First-principles data

[r²SCAN+DMFT at 600 K with a fixed double counting] Co5Ti (Cmmm, no. 65) (remark: with mostly assumed scattering): κel (DMFT, PM phase, T = 600 K) = 28.6 W/m-K
[HSEsol] CdTe (cadmium(II) telluride): atomic volume = 34.0 Å^3/atom; vs experimental value: volume 34.01 Å³/atom (diffraction)